First-principles data

| Formula | Symmetry | Case | measured | Functional | Remark | Formation energy [eV per atom] |
|---|---|---|---|---|---|---|
| TiNi<sub>8</sub>GeSi<sub>6</sub> | R3, No. 146 | - | - | revTPSS | doubtful: it includes the strain energy of another functional's geometry | -0.52 |
| Ga<sub>2</sub>In<sub>2</sub>Se<sub>3</sub>Te | Pm, No. 6 | - | - | PBEsol+D3(BJ) | - | -0.42 |
| Pt<sub>2</sub>GeSi | Pmc2<sub>1</sub>, No. 26 | - | - | GGA-PBEsol | - | -0.60 |
| P-WCu<sub>2</sub>S<sub>4</sub> | - | 2D sheet, 1-layer | - | PBE+D3(BJ) | - | -0.36 |
| anti-rutile Ti<sub>2</sub>N | - | - | formation enthalpy -397.4 kJ/mol (handbook value quoted as experimental) | GGA-PBEsol | doubtful: it includes the strain energy of another functional's geometry | -1.62 |
| Pt<sub>3</sub>TiSi<sub>3</sub>Ge | Pm, No. 6 | - | - | DFT-LDA | doubtful: it includes the strain energy of another functional's geometry | -0.61 |
| IrLaSi<sub>3</sub> | I4mm, No. 107 | - | - | GGA-PBE | - | -0.86 |
| Na2MgC2O6 | R-3 | - | - | WC | doubtful: it includes the strain energy of another functional's geometry | -1.92 |